Benchmark for C9H7ClN2S2 (P21)

Volume: measured: 12.81 Å³/atom (298 K, diffraction) | calculated: r²SCAN+rVV10 11.89 Å³/atom